Benchmark for UTiNb2O10 (Fddd)

### Volume
| source | value | notes |
|---|---|---|
| expt. | 13.14 Å³/atom | diffraction |
| DFT (r2SCAN) | 13.63 Å³/atom | calculated |
| r²SCAN+rVV10 | 13.38 Å³/atom | calculated |